HSE06 predicts that Ni_V in A15 trivanadium silicide (Pm-3n, #223) (1 in 24) has a density of states within about 0.4 eV of the Fermi energy of 0.747 states/eV per atom.
HSE06 predicts that the (100) surface of BaPd2Al5 (Immm) (10.4 Å film) has a theoretical bandgap of 0.0 eV.
HSE06 predicts that Pb_Ta in tetragonal TiTaV2Ge2 (P4mm, #99) (1 in 4) has a substitutional energy of 4.6 eV.
mTASK gives Cu_i[0] in rhombohedral La2BiFeO6 (R3, #146) (30-atom cell) a net spin magnetisation per cell of 14 Bohr magnetons and a largest atomic spin magnetic moment of 4.265 Bohr magnetons.
r2SCAN+rVV10 predicts that Pt substituting for W in hexagonal WSi2 (P6222) (1 in 9) has a substitutional energy of 2.2 eV.
optPBE-vdW gives orthorhombic B3Si (Imma, #74) a theoretical largest spacing between adjacent energy levels near the Fermi level of 1.460 eV and a theoretical energy gap between occupied and unoccupied states of 1.460 eV. As measured, B3Si (Imma) has a band gap of 2.0 eV (diffuse reflectance).
MS1 gives V_Ag[0] (site 1 of 2) in tetragonal MgAg6Al (P4/mmm, #123) (32-atom cell, from the pure elements) (remark: doubtful: it includes the strain energy of another functional's geometry) a ΔEf of 1.0 eV.
HSE06 gives orthorhombic Sr6Zn5Al (100) (Cmmm, #65) (8.1 Å film) (remark: doubtful: it includes the strain energy of another functional's geometry) a γ_surf of 0.6 J/m2.
LDA predicts that monoclinic Ru3Al2Ge (P2/m, #10) has a density of states within about 0.4 eV of the Fermi energy of 0.582 states/eV per atom.
MS-B86bl gives tetragonal MgLa2Y (110) (P4mm, #99) (5.2 Å film) a work function of 2.7 eV.
r2SCAN+rVV10 gives a sheet of InGe6Te8 (R-3) (2 layers) a work function of 5.1 eV.
BEEF-vdW gives the (100) surface of Hf2ZrNi (Pnma) (8.8 Å film) a work function of 3.8 eV.